{"compound": "Zn4PdPt2", "space_group": "No. 139", "system": "substitutional cadmium impurity at the zinc site (Cd_Zn), 1 out of 16", "method": "PBEsol", "N(E) within ~0.4 eV of EF [states/eV per atom]": 0.286}
{"compound": "MoNi4", "space_group": "I4/m", "method": "r2SCAN", "mean atomic volume [Å³/atom]": 11.3, "observed": "volume = 11.66 Å³/atom (diffraction)"}
{"compound": "AlRu3Ta2", "space_group": "No. 123", "system": "(110) face, 8.8 Å thick film", "method": "HSE06", "computed band gap [eV]": 0.00}
{"compound": "Sn2CuAu", "space_group": "No. 164", "system": "neutral gold-site vacancy (V_Au) (next to 2 Au and 6 Sn), supercell size: 36 atoms", "method": "HSE06", "N(E) within ~0.4 eV of EF [states/eV per atom]": 0.299}
{"compound": "SrPdAgAs2", "space_group": "P4/nmm", "system": "(100) surface, 8.8 Å film", "method": "r2SCAN", "surface energy σ [J/m^2]": 0.83}
{"compound": "HgZn4S2Te3", "space_group": "R3m", "system": "(11-20) surface, 8.3 Å film", "method": "HSE06", "VBM depth below vacuum [eV]": 5.76}
{"compound": "CuAuMg4", "space_group": "No. 97", "system": "neutral antisite gold on the magnesium sublattice (Au_Mg), supercell size: 48 atoms", "method": "HSE06", "N(E) within ~0.4 eV of EF [states/eV per atom]": 0.314}
{"compound": "In3Ga2P3Sb2", "space_group": "Cm", "method": "PET-OMat-S (machine-learned potential)", "Debye temperature (elastic) [K]": 265.7}
{"compound": "SnAg5Pd6", "space_group": "No. 10", "method": "optPBE-vdW", "N(E) within ~0.4 eV of EF [states/eV per atom]": 0.290}
{"compound": "Si6Ge5C", "space_group": "No. 157", "method": "HSE06", "ΔHf [eV per atom]": 0.10}
{"compound": "Ir5TiSc4", "space_group": "No. 123", "system": "(101) face, 12.2 Å thick film", "method": "HSE06", "workfunction [eV]": 3.42}
{"compound": "FeYGe2", "space_group": "No. 166", "system": "(11-20) face, 4.0 Å thick film", "method": "r2SCAN", "remark": "not the ground state", "N(E) within ~0.2 eV of EF [states/eV per atom]": 0.581, "spin polarization P close to the Fermi level [%]": -52.98, "maximum site-projected spin moment [μB]": 2.849}
{"compound": "VCo3", "space_group": "Pm-3m", "system": "W substituting for Co, 1 in 24", "method": "PBEsol", "N(E) within ~0.4 eV of EF [states/eV per atom]": 1.015}
{"compound": "MgPt2Al", "space_group": "P4/mmm", "system": "(110) surface, 6.1 Å film", "method": "r2SCAN", "workfunction [eV]": 4.42}
{"compound": "HfSeTe", "space_group": "P1", "system": "neutral Hf vacancy (site 1 of 5), 30-atom cell", "method": "rVV10", "remark": "doubtful: it relaxed to a cell whose proportions differ from the given one's by over 8%", "N(E) within ~0.4 eV of EF [states/eV per atom]": 0.317}
{"compound": "RuCr2V3", "space_group": "No. 123", "system": "(110) face, 4.1 Å thick film", "method": "PET-OMat-S (machine-learned potential)", "surface energy σ [J/m^2]": 2.85}
{"compound": "Co2YGe2", "space_group": "No. 129", "system": "(100) face, 8.0 Å thick film", "method": "PBEsol", "workfunction [eV]": 4.19}
{"compound": "GaCoFeTi", "space_group": "No. 216", "system": "(110) face, 8.1 Å thick film", "method": "r2SCAN", "remark": "doubtful", "surface energy σ [J/m^2]": 2.31}
{"compound": "Pt2SnO6", "space_group": "No. 12", "method": "HSE06+D3", "mean atomic volume [Å³/atom]": 12.3}
{"compound": "Cu2BeBr4", "space_group": "No. 121", "system": "(100) face, 11.2 Å thick film", "method": "SCAN+rVV10", "VBM depth below vacuum [eV]": 5.81}
{"compound": "ordered Ge0.2Si0.8O2", "space_group": "No. 22", "system": "neutral silicon-site vacancy (V_Si), supercell size: 30 atoms", "method": "HSE06", "average outward displacement of the defect's nearest neighbors [angstrom]": -0.291, "largest displacement magnitude among host-lattice atoms [angstrom]": 1.140}
{"compound": "BaPt2In", "space_group": "P63/mmc", "system": "(10-10) surface, 8.0 Å film", "method": "HSE06", "remark": "doubtful: it includes the strain energy of another functional's geometry", "surface energy σ [J/m^2]": 1.13}
{"compound": "Mo6W5V", "space_group": "No. 71", "system": "substitutional lead impurity at the molybdenum site (Pb_Mo) (next to 2 V and 6 W), 1 out of 12", "method": "r2SCAN+SOC", "N(E) within ~0.4 eV of EF [states/eV per atom]": 0.513}
{"compound": "Al2RhTa", "space_group": "No. 123", "system": "(110) face, 12.4 Å thick film", "method": "r2SCAN", "computed band gap [eV]": 0.00}